| Compound | Space group | System | Functional | Remark | Result | measured |
|---|---|---|---|---|---|---|
| MgZn5O6 (magnesium zinc oxide) | No. 164 | - | mBEEF | doubtful: the cell isn't fully relaxed | calculated lowest direct bandgap 1.949 eV | - |
| K2CdSnS4 (potassium cadmium tin sulfide) | No. 121 | +0.5% isotropic strain within the (110) plane | r2SCAN | - | a-axis lattice constant 7.809 angstrom; c-axis length 6.796 angstrom; crystal density 3.507 g/cm3; mean nearest-neighbor separation 2.662 angstrom; minimum first-shell coordination distance d_min of Cd 2.600 angstrom; first-shell Cd bond distance (max.) 2.602 angstrom | unstrained K2CdSnS4 (monoclinic): density = 3.209 g/cm³ (calculated from lattice parameters, X-ray) |
| lanthanum sulfide chloride | No. 62 | - | PBEsol | without LO-TO splitting | ω_max(Γ) 269 cm^-1 | - |
| Ag2PbBr4 | C2/m | - | HSE06 | - | volume per atom 34 Å³ per atom | - |
| HfTiPd4Al2 | P-6m2 | - | PET-OMat-S (machine-learned potential) | - | B_0 147 GPa | - |
| HfO2 | P42/nmc | +2% uniaxial strain along [110] | PBEsol | - | strain energy E_s 5.998 meV atom⁻¹; uniaxial stress σ (positive in tension) 8.753 GPa | - |
| calcium tungstate | No. 141 | - | r2SCAN | - | volume per atom 15 Å³ per atom | CaWO4 (I41/a): volume = 13.03 Å³/atom (diffraction) |
| Zn4S3Se | No. 115 | at 4 GPa | HSE06 | - | calculated lowest direct bandgap 3.155 eV | - |
| Ta-W compound TaW | No. 25 | - | LDA | doubtful: the average over energy may be far from the value at the Fermi level itself, and can even change the other way | density of states N(E) averaged over approximately E_F ± 0.2 eV 0.880 states/eV per atom | - |
| ScNb2Si2 (scandium niobium silicide) | No. 127 | - | OFR2 | - | density of states N(E) averaged over approximately E_F ± 0.2 eV 0.446 states/eV per atom | - |
| Al3InAsSb3 | No. 160 | - | HSE06 | - | C13 29.60 GPa; C33 113.3 GPa; C44 27.68 GPa; VRH Poisson's ratio 0.263; calculated Vickers hardness (empirical relation) 4.738 GPa; longitudinal acoustic velocity (polycrystalline average) 4.631 km/s | - |
| CaMg2Te3 | Immm | - | HSEsol | - | calculated E_g 1.6 eV | - |
| rhombohedral antimony(III) telluride | - | - | LDA | without LO-TO splitting | ω_max(Γ) 168 cm^-1 | highest zone-centre phonon = 165 cm⁻¹ (rhombohedral, Raman spectroscopy) |
| BaSr2O3 (barium strontium oxide) | No. 164 | - | PBEsol | - | volume per atom 18 Å³ per atom | - |
| Sc2SnSe4 | Fd-3m | - | LDA | - | formation enthalpy -1.3 eV atom⁻¹ | - |
| CaRuRhP2 (calcium ruthenium rhodium phosphide) | No. 119 | - | HSE06 | - | formation enthalpy -1.1 eV atom⁻¹ | - |
| Pb3Cl3I2Br | No. 146 | - | r2SCAN+rVV10 | - | crystal density 5.558 g/cm3; mean nearest-neighbor separation 2.984 angstrom; a-axis lattice constant 7.669 angstrom; c-axis length 18.68 angstrom; average distance between I and its 3 nearest neighbours 3.220 angstrom; average distance between Br and its 3 nearest neighbours 3.047 angstrom | - |
| silica | No. 14 | - | HISS | - | calculated E_g 8.6 eV | SiO2 (phase not stated): band gap = 9.0 eV (300 K) |
| MoW2H3 (molybdenum tungsten hydride) | No. 63 | - | LDA | doubtful: it includes the strain energy of another functional's geometry | ΔE_mix vs. P63/mmc WH and P63/mmc MoH -1.689 meV atom⁻¹ | - |
| Mg-Pt-Cu-Pb compound MgPtCuPb | No. 216 | - | PBEsol+SOC | - | volume per atom 17 Å³ per atom | - |
| La-Pt-Zn compound LaPtZn | No. 194 | - | PBEsol | without LO-TO splitting | ω_max(Γ) 197 cm^-1 | - |
| Ru-Ir compound Ru2Ir | No. 194 | - | PBEsol | - | density of states N(E) averaged over approximately E_F ± 0.2 eV 0.797 states/eV per atom; unscreened plasma energy averaged over polarisation directions 8.197 eV; bare in-plane plasma frequency ω_p,ab 8.258 eV; bare c-axis plasma frequency ω_p,c 8.074 eV; bulk resistivity × MFP, directional mean 5.012 10⁻¹⁶ Ω m²; basal-plane ρλ 5.077 10⁻¹⁶ Ω m² | - |
| Hg3Cd3Se2Te4 | No. 8 | - | HSE06 | - | calculated E_g 0.6 eV | - |
| NaTlCdSe2 | C2/m | - | optB88-vdW | - | m_e* 0.21 m_0 | - |
| Na3Tl2InO6 | C2/m | - | PBEsol | - | B_0 88 GPa | - |
| Mg-Cd-Zr-Zn compound Mg3CdZr4Zn4 | No. 107 | - | HSE06 | - | volume per atom 20 Å³ per atom | - |
| titanium tritelluride | No. 63 | - | LDA | - | density of states N(E) averaged over approximately E_F ± 0.2 eV 0.391 states/eV per atom | - |
| Ti8CO | No. 225 | - | SCAN | - | formation enthalpy -0.8 eV atom⁻¹ | - |
| MgAuZn2Se4 (magnesium gold zinc selenide) | No. 121 | -1.2% isotropic strain within the (001) plane | BLYP | - | volume per atom 27 Å³ per atom | - |
| zinc cyanamide | No. 166 | - | GW (G₀W₀@r2SCAN) | - | calculated E_g 3.9 eV | ZnCN2 (I-42d): band gap = 4.32 eV (indirect gap) |
| Zn4SSeTe2 | No. 160 | - | r2SCAN+SOC | doubtful: it includes the strain energy of another functional's geometry | formation enthalpy -0.7 eV atom⁻¹ | - |
| YGa2AlN4 (yttrium gallium aluminum nitride) | No. 6 | - | SevenNet-l3i5 (machine-learned potential) | - | polycrystalline shear modulus in the Voigt-Reuss-Hill approximation 58.16 GPa; Hill-averaged Young's modulus 154.3 GPa; VRH Poisson's ratio 0.327; longitudinal acoustic velocity (polycrystalline average) 6.729 km/s; polycrystalline transverse sound velocity 3.415 km/s; Θ_D (elastic) 485.1 K | - |